Computed values

Ir2SrSi2 (space group I4/mmm) was studied in the RPA on the volume (on r2SCAN's orbitals), where its RPA equilibrium volume equals 17.67 A^3/atom.

Within LDA, the (001) surface of Y2Zr3Ge4 (space group Pnma) is found to have a surface energy γ of 1.82 J/m2.

Within r2SCAN+rVV10, NiBi2O6 (space group P4_2/mnm) is found to have a maximum atomic magnetic moment μ_max of 1.57 Bohr magnetons, a μ_0M of 0.00 T and a FM stabilisation energy against the most favourable competing order of -17 meV per magnetic atom.

Hf12Sc4ON15 (space group Im-3m) (no spin) was studied in r²SCAN, where its E_form equals -2.04 eV/atom.

Within r²SCAN, Tb5Ge3C (space group P6_3/mcm) is found to have an E_form of -0.86 eV/atom.

RhNiHf4 (space group F-43m) (compare: elements) was studied in RPBE, where its RPBE band gap equals 0.00 eV.

NbTa3Li4O12 (space group R3) was studied in r²SCAN, where its calculated bandgap energy equals 4.15 eV. Experiment gives LiNb0.25Ta0.75O3 (alloy, R3c) a band gap of 4.18 eV (diffuse reflectance).

Within r²SCAN, the (010) facet of Fe4V (space group Fmmm) is found to have a WF of 4.78 eV.

Within r2SCAN+rVV10, Cu2B2SeS3 (space group C2) is found to have a bulk modulus K of 120 GPa.

molybdenum ditelluride (space group P-6m2) was studied in rev-vdW-DF2, where its total magnetic moment per atom equals 0.00 μB per atom.

Within r²SCAN, Hf2CaN3 (space group P-3m1) is found to have a ρ of 9.75 g/cc, a formation energy with respect to competing phases of -10 meV atom⁻¹, a crystal binding energy relative to isolated atoms of 6.72 eV/atom and a N(E_F) of 0.17 per eV per atom.

Within HSE06, as a correction to r2SCAN+rVV10, the (110) facet of TaCu3Te2S2 (space group Cmm2) is found to have a HSE06-calculated ionization energy (IE) of 4.72 eV and a hybrid-functional (HSE06) electron affinity at the most stable facet of 2.87 eV.